DFT results

Compound; Symmetry; System; Method; Remark; Result; experiment
Ag2 Br1 Cs1 I2; Cmcm, No. 63; -; r2SCAN; -; cell volume per atom 40 A^3/atom; -
Cr3 Mo3 Si2; R-3, No. 148; superlattice, 2/2 stacking; mBEEF; -; theoretical E_g 0.0 eV; -
S1 Se1 V1; P3m1, No. 156; superlattice, 3/3 stacking; PBEsol+DMFT; -; "largest long-lived d-shell local moment in the paramagnetic state 0.498 Bohr magnetons; highest instantaneous on-site magnetic moment of the d electrons 1.906 Bohr magnetons; quasiparticle mass enhancement 1.463"; -
Cd1 Nb2 Zr1; P42/mmc, No. 131; -; r2SCAN; -; "mass per unit volume 8.275 g/cc; avg. NN distance r_NN 2.756 Å; a-axis length 5.343 Å; cell parameter along the c axis 5.475 Å; average bond length from Zr to its 14 closest atoms 3.123 Å"; -
Bi1 Ca1 O4 Sb1; Cm, No. 8; superlattice, 1/1 stacking; AM05; doubtful: it includes the strain energy of another functional's geometry; formation energy -1.8 eV per atom; -
Ag1 In2 Sn1 Sr1; I4mm, No. 107; -; vdW-DF-cx; -; DOS near E_F (about ±0.4 eV) 0.263 states/eV per atom; -
C2 Nb1 V1; P4/mmm, No. 123; superlattice, 1/1 stacking; PBEsol; -; "DOS near E_F (about ±0.4 eV) 0.506 states/eV per atom; G_VRH 214.4 GPa; Young's modulus (Voigt–Reuss–Hill average) 524.5 GPa; Poisson's ratio (Hill) 0.223; aggregate compressional wave velocity V_P 9.297 km s⁻¹; polycrystalline transverse sound velocity 5.550 km s⁻¹"; -
Fe1 Mo1 Ta2; P4/mmm, No. 123; -; PBEsol+DMFT; -; "largest long-lived d-shell local moment in the paramagnetic state 0.455 Bohr magnetons; highest instantaneous on-site magnetic moment of the d electrons 1.776 Bohr magnetons; quasiparticle mass enhancement 1.471"; -
Ti2Ru3BiSb; R3m; 1 + 1 superlattice; MACE-MPA-0 (machine-learned potential); -; cell volume per atom 17 A^3/atom; -
A15 V3Ir; Pm-3n, No. 223; -; MACE-MPA-0 (machine-learned potential); -; formation energy -0.5 eV per atom; -
C3 Mg1 Zn1; P2/m, No. 10; superlattice, 1/1 stacking; LDA; doubtful: it includes the strain energy of another functional's geometry; formation energy 0.4 eV per atom; -
Au4 Bi1 In2 Sb1; Amm2, No. 38; superlattice, 2/2 stacking; PET-OMAD-S (machine-learned potential); -; formation energy -0.1 eV per atom; -
Ag1 Cu1; Cmmm, No. 65; -; WC; -; formation energy 0.1 eV per atom; -
Au1 Ni1 Pt1 Zn1; P4/mmm, No. 123; superlattice, 2/2 stacking; r²SCAN+SOC; -; total magnetic moment per atom 0.2 μB/atom; -
Hf2 Si4 Ta1 W4 Zr1; Amm2, No. 38; superlattice, 1/1 stacking; r2SCAN; -; formation energy -0.4 eV per atom; -
potassium tantalum oxide; Pm-3m, No. 221; -; SCAN0; -; theoretical E_g 4.5 eV; band gap = 3.5 eV (powder, diffuse reflectance)
delafossite copper(I) aluminate; R-3m, No. 166; -; RPA@r²SCAN; -; formation energy -2.4 eV per atom; -
Ga2 Mn2 Se5; -; atomically thin sheet, two monolayers in the same orientation, selenium above gallium; r2SCAN; -; E_vac − E_F 4.0 eV; -
Ge2 Ta3 Ti3; R32, No. 155; superlattice, 1/1 stacking; r2SCAN; -; "mass per unit volume 10.47 g/cc; avg. NN distance r_NN 2.616 Å; a-axis length 7.204 Å; cell parameter along the c axis 8.806 Å; average bond length from Ti to its 14 closest atoms 2.962 Å; average bond length from Ta to its 14 closest atoms 2.955 Å"; -
Ge1 Pd1 Pt1 Si1 Zr1; C222, No. 21; superlattice, 2/2 stacking; r2SCAN; -; formation energy -0.7 eV per atom; -
germanium phosphide; -; atomically thin sheet, bilayer, parallel stacking, P above subsurface P; r²SCAN+D3(BJ); -; theoretical lowest direct band-gap energy E_dir 1.802 eV; -
magnesium silicon nitride; Cm, No. 8; -; PBEsol+D3(BJ); doubtful: it includes the strain energy of another functional's geometry; formation energy -1.2 eV per atom; -
Ge2 Mo3 W3; R32, No. 155; superlattice, 1/1 stacking; LAK; -; DOS near E_F (about ±0.4 eV) 0.460 states/eV per atom; -
Cl2 La1 Pr1 S2; P4mm, No. 99; superlattice, 1/1 stacking; LDA+U+SOC; -; total magnetic moment per atom 0.3 μB/atom; -
Al4 Cu1 Ir1; Pmmn, No. 59; superlattice, 2/2 stacking; PET-OMAD-S (machine-learned potential); -; "G_VRH 37.74 GPa; Young's modulus (Voigt–Reuss–Hill average) 101.3 GPa; Poisson's ratio (Hill) 0.341; aggregate compressional wave velocity V_P 5.036 km s⁻¹; polycrystalline transverse sound velocity 2.471 km s⁻¹; Debye temperature Θ_D from the average sound velocity 325.9 K"; -
Sc6Ru4FeCo; Pmmm; 1 + 1 superlattice; PBEsol; -; formation energy -0.4 eV per atom; -
LaBrClI; Pm; 1 + 1 superlattice; HSE06; -; "mass per unit volume 4.885 g/cc; avg. NN distance r_NN 3.084 Å; a-axis length 7.727 Å; lattice constant b 4.510 Å; cell parameter along the c axis 8.252 Å; conventional unit cell angle β 115.7 °"; -
Co1 Ni1 Rh6; Pmma, No. 51; superlattice, 2/2 stacking; r2SCAN; -; total magnetic moment per atom 0.8 μB/atom; -
Ag2 Ge1 Si1 Y2; P-3m1, No. 164; superlattice, 2/2 stacking; PBEsol; -; cell volume per atom 20 A^3/atom; -
sodium tantalum oxide; R3c, No. 161; -; SCAN; doubtful; hole effective mass m_h* harmonically averaged over directions 4.464 m_0; -
In1 Nb4 Pd1; Cmmm, No. 65; -; r2SCAN; -; "a-axis length 3.467 Å; lattice constant b 14.05 Å; cell parameter along the c axis 4.397 Å; mass per unit volume 9.192 g/cc; avg. NN distance r_NN 2.800 Å; average bond length from Nb to its 14 closest atoms 3.040 Å"; -
MnCoN2; P-4m2; 1 + 1 superlattice; rSCAN; -; theoretical E_g 0.0 eV; -